Simulation summary

We ran DFT-LDA on cinnabar-type mercury(II) telluride (on the lattice of CdTe) (remark: without LO-TO splitting) and found that its top optical phonon is 170 cm⁻¹. In experiments on HgTe (zinc blende, F-43m), the highest zone-centre phonon is 116 cm⁻¹ (film, 1.5 K, resonant Raman scattering).

When MoAl2 in Fm-3m is calculated with PET-OMat-S (machine-learned potential) (remark: without LO-TO splitting), the top optical phonon is 265 cm⁻¹.

When ordered Sn0.125Ge0.125Si0.75 in R3m is calculated with GGA-PBE (remark: without LO-TO splitting), the top optical phonon is 463 cm⁻¹.

We ran SevenNet-0+D3(BJ) (machine-learned potential) on In4Te2SeS in P3m1 (remark: without LO-TO splitting) and found that its top optical phonon is 225 cm⁻¹.

When BaAgBi in P63/mmc (at 1 GPa) is calculated with PET-OMat-S (machine-learned potential) (remark: without LO-TO splitting), the top optical phonon is 120 cm⁻¹.

When plumbous bromide (PbBr2) in Cmce (+1% biaxial strain in the (001) plane) is calculated with DFT-LDA (remark: without LO-TO splitting), the top optical phonon is 151 cm⁻¹.

We ran r²SCAN on zinc telluride (ZnTe) in P6_422 (+2.25% biaxial strain in the (0001) plane, other dimensions held) (remark: without LO-TO splitting) and found that its top optical phonon is 174 cm⁻¹. Experiment gives unstrained ZnTe (F-43m) a highest zone-centre phonon of 176.8 cm⁻¹ (inelastic neutron scattering at room temperature).

When BAlP2 in P-4m2 (+1.5% shear strain between [110] and [001]) is calculated with PET-OMat-S (machine-learned potential) (remark: without LO-TO splitting), the top optical phonon is 669 cm⁻¹.